Computed values

Task: estimate the DFT (r2SCAN) result for tetragonal Mn₂KHS₂ (P4/mmm, no. 123).
Answer: theoretical band gap 0.40 eV

Q: What does hybrid DFT (HSE06) give for Y2BiO3Br3 (C2/m)?
A: The theoretical band gap is 4.83 eV.

Task: estimate the r2SCAN+rVV10 result for SrBiO2I (I4mm).
Answer: theoretical band gap 2.48 eV

Task: estimate the hybrid DFT (HSE06) result for tetragonal Sc₂Ba₃O₅Cl₂ (I4/mmm, no. 139).
Answer: theoretical band gap 5.19 eV

Task: estimate the DD-r2SCANH with spin-orbit coupling result for PbTh2O4F2 (P-3m1).
Answer: theoretical band gap 6.05 eV

Q: What does DFT (r2SCAN) give for rhombohedral V₂SrBa₂O₈ (R3̄m, no. 166)?
A: The theoretical band gap is 4.18 eV.

Task: estimate the HSE06 with spin-orbit coupling result for Tl6SI4 (P4/mnc).
Answer: theoretical band gap 1.79 eV
Measurements on it find a band gap of 2.04 eV.

Task: estimate the an optimally tuned hybrid result for cubic AlP.
Answer: theoretical band gap 2.58 eV
When it is measured, the band gap is 2.5 eV (sphalerite, 298 K).

Task: estimate the hybrid DFT (HSE06) result for Pb2CdBr6 (P-3).
Answer: theoretical band gap 3.91 eV

Q: What does DFT (r2SCAN) give for cubic NiFe₂Ti (F4̄3m, no. 216)?
A: The theoretical band gap is 0.00 eV.

Task: estimate the hybrid DFT (HSE06) result for BaLaMgSbO6 (P21/m).
Answer: theoretical band gap 5.24 eV

Task: estimate the GW (G0W0 from r2SCAN) result for βII-VLi₃O₄ (start: r²SCAN).
Answer: theoretical band gap 6.99 eV
Experimentally, it has an optical gap of 3.87 eV (single crystal, UV-visible transmission edge).